{"formula": "trigonal Ba₂YbCl₆", "sg": "P-3m1", "xc": "r²SCAN+rVV10", "volume [Å³ per atom]": 29.6}
{"formula": "monoclinic Na₃CuMn₂Te₄", "sg": "Cm", "xc": "r2SCAN", "lead of parallel spins over the best other order [meV per magnetic atom]": -90}
{"formula": "tetragonal CeCo₉Si₄", "sg": "I4/mcm", "xc": "PBEsol", "remark": "the magnetic order is undecided", "largest atomic moment [μB]": 0.54, "magnetisation [T]": 0.18, "size of the spin polarisation at Fermi level [%]": 24}
{"formula": "cubic NbOs", "sg": "Pm-3m", "xc": "PBE", "net moment [μB per atom]": 0.00}
{"formula": "monoclinic Li₄H(NH₂)₃", "sg": "C2", "xc": "HSE06", "calculated least direct gap [eV]": 5.61, "density [g/cm³]": 1.02, "energy above competing phases [meV/atom]": 15}
{"formula": "triclinic Pb₂GeSiO₆", "sg": "P-1", "xc": "r2SCAN", "net moment [μB per atom]": 0.00}
{"formula": "monoclinic BaSrP₂Se₆", "sg": "P2₁", "case": "gap: HSE06, wavelength: 589, thickness: 500", "xc": "an independent-particle absorption spectrum (r²SCAN+rVV10, shifted to HSE06's gap)", "Abbe number": 12.0}
{"formula": "orthorhombic Mn₂ZrSe₄", "sg": "Cmmm", "xc": "r2SCAN", "net moment [μB per atom]": 0.00}
{"formula": "hexagonal NaNbO₃", "sg": "P6₃/m", "xc": "r2SCAN", "net moment [μB per atom]": 0.00}
{"formula": "SiCl2", "sg": "Pnma", "xc": "diffusion Monte Carlo on cohesion (with LDA's fixed nodes)", "cohesive energy by diffusion Monte Carlo [eV per atom]": 3.63}
{"formula": "K4P2O7", "sg": "P63/mmc", "xc": "r2SCAN", "volume [Å³ per atom]": 17.4}
{"formula": "monoclinic NaLuW₂O₈", "sg": "C2/c", "xc": "HSE06", "calculated band gap [eV]": 6.20}
{"formula": "Tl2VF5", "sg": "P4/mmm", "xc": "r²SCAN+U", "density [g/cm³]": 6.08, "energy above competing phases [meV/atom]": 19}
{"formula": "Ag3Zr2F14", "sg": "C2/m", "xc": "PBE", "net moment [μB per atom]": 0.00}
{"formula": "orthorhombic AlTaO₄", "sg": "Pnc2", "xc": "PBE", "volume [Å³ per atom]": 10.4, "measured": "AlTaO4 (C2/m): volume 11.73 Å³/atom (diffraction)"}
{"formula": "tetragonal Sc₄MgZrSi₄", "sg": "P4/m", "xc": "r2SCAN", "density [g/cm³]": 3.56, "energy above competing phases [meV/atom]": 52, "cohesive energy [eV/atom]": 4.95, "states at Fermi level [per eV per atom]": 0.67}
{"formula": "orthorhombic LiTi₂Pt₃As₃", "sg": "Imm2", "xc": "r2SCAN", "volume [Å³ per atom]": 17.5}
{"formula": "rhombohedral RbCrO₂", "sg": "R-3m", "xc": "r2SCAN", "density [g/cm³]": 5.42, "energy above competing phases [meV/atom]": 44, "cohesive energy [eV/atom]": 4.50}
{"formula": "orthorhombic Eu₂GeS₄", "sg": "Ama2", "xc": "PBE", "net moment [μB per atom]": 2.00}
{"formula": "rhombohedral K₃LiS₂", "sg": "R32", "xc": "r²SCAN+rVV10", "density [g/cm³]": 1.73, "energy above competing phases [meV/atom]": 185, "cohesive energy [eV/atom]": 2.93}
{"formula": "trigonal Ca₂MgSi₆", "sg": "P-3m1", "xc": "r2SCAN", "net moment [μB per atom]": 0.00}
{"formula": "double perovskite LiPr₂IrO₆", "xc": "PBE", "energy of formation [eV per atom]": -2.26}
{"formula": "hexagonal BaRhO₃", "sg": "P6₃/mmc", "case": "double counting: following, kelvin: 600", "xc": "PBEsol+DMFT at 600 K, paramagnetic", "paramagnet's gap by DMFT [eV]": 0.0, "mass enhancement by DMFT": 1.2, "electronic heat capacity coefficient γ by DMFT, per formula unit [mJ/(mol K²)]": 9.7, "paramagnet's largest lasting local moment along one axis by DMFT [μB]": 0.2, "largest instantaneous local moment along one axis by DMFT [μB]": 1.36}
{"formula": "CsNi3Sn5", "sg": "P6/mmm", "xc": "r2SCAN", "density [g/cm³]": 6.37, "energy above competing phases [meV/atom]": 33, "cohesive energy [eV/atom]": 3.65, "states at Fermi level [per eV per atom]": 0.62}
{"formula": "cubic CsK₂P", "sg": "Fm-3m", "xc": "AFQMC on cohesion (with the RPA's size correction)", "cohesive energy by AFQMC [eV per atom]": 1.78, "share of the cohesive energy that comes from correlation [%]": 66}
{"formula": "hexagonal CaMn₂", "sg": "P6₃/mmc", "xc": "r2SCAN", "largest atomic moment [μB]": 4.24, "magnetisation [T]": 0.00, "size of the spin polarisation at Fermi level [%]": 0.0, "lead of parallel spins over the best other order [meV per magnetic atom]": -239}
{"formula": "hexagonal TiNiP", "sg": "P-62m", "xc": "r2SCAN", "density [g/cm³]": 6.15, "energy above competing phases [meV/atom]": 41, "cohesive energy [eV/atom]": 5.33, "states at Fermi level [per eV per atom]": 0.57}
{"formula": "tetragonal LaRh₂As₂", "sg": "P4/nmm", "xc": "r2SCAN", "largest atomic moment [μB]": 0.35, "magnetisation [T]": 0.00, "size of the spin polarisation at Fermi level [%]": 0.0, "lead of parallel spins over the best other order [meV per magnetic atom]": -1}
{"formula": "monoclinic Co₂O(SeO₄)Cl", "sg": "P2₁/m", "xc": "r²SCAN+U", "energy of formation [eV per atom]": -0.93}
{"formula": "orthorhombic Ta₃Ru₂Rh", "sg": "Pmma", "xc": "r2SCAN", "net moment [μB per atom]": 0.00}
{"formula": "HfPdGe", "sg": "Pnma", "xc": "r2SCAN", "volume [Å³ per atom]": 16.8}
{"formula": "NaB3CN2", "sg": "Pm", "case": "no spin", "xc": "r2SCAN", "energy of formation [eV per atom]": -0.86}